Calculated properties

Task: estimate the HSE result for CaI2 [P-3m1] (on the r2SCAN+rVV10 structure).
Answer: calculated band gap 4.55 eV
In experiments on it, the band gap is 6.0 eV.

Q: What does BLYP give for ZrSiO4 [I41/amd]?
A: The calculated band gap is 4.48 eV.
As measured, it has a band gap of 6.5 eV (body-centred tetragonal, approximate).

Q: What does HSEsol give for RuO2 [P42/mnm]?
A: The calculated band gap is 0.35 eV.
Measurements on it find a band gap of 0 eV (a metal, no gap).

Task: estimate the GGA-PBEsol result for cubic perovskite KNbO₃.
Answer: calculated band gap 1.52 eV

Task: estimate the LAK result for LaOBr [P4/nmm].
Answer: calculated band gap 4.51 eV
In the lab, LaOBr (P4/nmm) shows a band gap of 5.35 eV (powder, diffuse reflectance).

Task: estimate the r2SCAN0 result for HgCl [I4/mmm] (cell and ions relaxed in r2SCAN+rVV10).
Answer: calculated band gap 4.23 eV
Measurements on it find a band gap of 3.5 eV.

Task: estimate the GGA-PBE result for Na₂Te [Fm3̄m].
Answer: calculated band gap 2.02 eV

Q: What does G0W0@PBE give for CsSbS₂ [P2₁/c] (cell and ions relaxed in r2SCAN+rVV10)?
A: The calculated band gap is 2.92 eV.

Task: estimate the GGA-PBE result for wolframite-type MgWO₄.
Answer: calculated band gap 3.33 eV
When it is measured, the band gap is 4.06 eV (wolframite, monoclinic).

Q: What does LC-ωPBE give for Cs₃Sb₂I₉ [P3̄m1] (cell and ions relaxed in r2SCAN+rVV10)?
A: The calculated band gap is 5.57 eV.
As measured, it has a band gap of 1.95 eV (layered polymorph, powder, UV-vis reflectance).

Q: What does HSE06+D3 give for zinc-blende MnS?
A: The calculated band gap is 3.34 eV.

Q: What does HSE give for RbAuCl₄ [C2/c] (cell and ions relaxed in r2SCAN+rVV10)?
A: The calculated band gap is 3.18 eV.
When it is measured, the optical gap is 2.37 eV (layered ABX4 type, monoclinic, powder absorption spectroscopy).

Q: What does r2SCAN0 give for inverse spinel MgIn₂S₄ [Imma] (at the r²SCAN equilibrium geometry)?
A: The calculated band gap is 2.96 eV.

Task: estimate the SCAN result for TlPbI₃ [Cmcm].
Answer: calculated band gap 2.38 eV
When it is measured, the band gap is 2.23 eV (powder, 295 K, diffuse reflectance).

Q: What does optB88-vdW give for tetragonal PbTiO3 [P4mm]?
A: The calculated band gap is 1.88 eV.

Q: What does HSEsol give for BaSm₂ZnO₅ [Pnma] (remark: 4f levels left out)?
A: The calculated band gap is 4.52 eV.

Q: What does evGW0 give for double perovskite Sr₂CaWO₆ [P2₁/c] (at the r²SCAN equilibrium geometry)?
A: The calculated band gap is 5.55 eV.
In experiments on it, the band gap is 3.51 eV (double perovskite, powder, optical gap quoted from earlier work).

Task: estimate the revPBE+D3 result for KY(TeO₃)₂ [Pnma].
Answer: calculated band gap 2.97 eV

Q: What does HSE give for cubic SrTiO₃ [Pm3̄m]?
A: The calculated band gap is 3.35 eV.
Measurements on it find a band gap of 3.3 eV (perovskite).

Task: estimate the G0W0@r2SCAN result for orthorhombic perovskite SrPbO₃ (at the r²SCAN equilibrium geometry).
Answer: calculated band gap 1.62 eV
Experimentally, it has a band gap of 1.76 eV (optical).

Task: estimate the MS2 result for SrFe2As2 [I4/mmm].
Answer: calculated band gap 0.00 eV

Q: What does QSGW give for rock-salt SrTe (cell and ions relaxed in r2SCAN+rVV10)?
A: The calculated band gap is 3.68 eV.
In the lab, SrTe (Fm-3m) shows a smallest direct gap of 3.6 eV (optical spectroscopy).

Q: What does HISS give for Pb₇O₄(BO₃)Br₃ [C2/c] (at the r²SCAN equilibrium geometry)?
A: The calculated band gap is 3.19 eV.

Task: estimate the r²SCAN result for orthorhombic CsPbBr3 [Pnma].
Answer: calculated band gap 2.42 eV

Task: estimate the revTPSS result for Co₃Al₂Si₃O₁₂ [Ia3̄d].
Answer: calculated band gap 1.97 eV

Q: What does r2SCAN+D4 give for gillespite I (BaFeSi₄O₁₀)?
A: The calculated band gap is 2.10 eV.

Q: What does r2SCANh give for In₂BP₃O₁₂ [P6₃/m] (at the r²SCAN equilibrium geometry)?
A: The calculated band gap is 5.81 eV.

Task: estimate the G0W0@HSE06 result for Nd₂Te₃ [Pnma] (cell and ions relaxed in r2SCAN+rVV10) (remark: 4f levels left out).
Answer: calculated band gap 0.77 eV
As measured, Nd2Te3 (phase not stated) has a band gap of 0.8 eV.

Task: estimate the r2SCANh result for B3 MgS.
Answer: calculated band gap 4.73 eV

Q: What does HSEsol give for tetragonal spinel LiZnNbO4 [P4322]?
A: The calculated band gap is 4.62 eV.

Task: estimate the an optimally tuned hybrid with spin-orbit coupling result for Cs₂Hg₃I₈ [Cm] (cell and ions relaxed in r2SCAN+rVV10).
Answer: calculated band gap 3.47 eV

Q: What does optB86b-vdW give for Zn₂GeO₄ [R3̄]?
A: The calculated band gap is 2.06 eV.
In experiments on it, the band gap is 4.9 eV (300 K).